Simulation summary

Within hybrid DFT (HSE06), Pb2ZrO2Se2 [I4/mmm] (+2% uniaxial strain along [110]) is found to have a calculated minimum direct band gap of 2.191 eV, a directionally averaged hole effective mass (harmonic mean) of 0.263 m_0, a strain-induced change in total energy of 5.332 meV per atom and a tension-positive uniaxial stress of 4.126 GPa.
Within DFT-LDA, C4H9N5 [#15] (-1% biaxial strain in the (001) plane) is found to have a calculated minimum direct band gap of 5.042 eV.
Within DFT (r2SCAN), Cs3K3Bi2 [P3m1] (on the lattice of Cs3Rb3Bi2) is found to have a calculated minimum direct band gap of 0.355 eV.
Within DFT-LDA, Xe [Im-3m] (+3.6% shear strain between [001] and [110]) is found to have a calculated minimum direct band gap of 5.727 eV. As measured, unstrained Xe (Fm-3m) has a band gap of 9.3 eV (exciton series limit in absorption and reflection).
scheelite lutetium orthoniobate [#88] was studied in TM, where its calculated minimum direct band gap equals 4.065 eV.
Within r2SCAN50, Al5As4Sb [#44] (+2.4% biaxial strain in the (001) plane) is found to have a calculated minimum direct band gap of 3.632 eV.
Within B1WC, ScSeCl [#59] is found to have a calculated minimum direct band gap of 2.453 eV.
Within AK13, NOClF4 [#108] (at 1 GPa) is found to have a calculated minimum direct band gap of 2.127 eV.
LaAuTe2 [#58] was studied in hybrid DFT (HSE06), where its calculated minimum direct band gap equals 2.177 eV.
Within hybrid DFT (HSE06), AlB3N4 [#38] is found to have a calculated minimum direct band gap of 7.049 eV.
Within PBE0, magnesium fluorozirconate (MgZrF6) [#123] is found to have a calculated minimum direct band gap of 3.077 eV.
Cd4SSe2Te [#38] (at 8 GPa) was studied in GW (G0W0@r2SCAN), where its calculated minimum direct band gap equals 1.307 eV.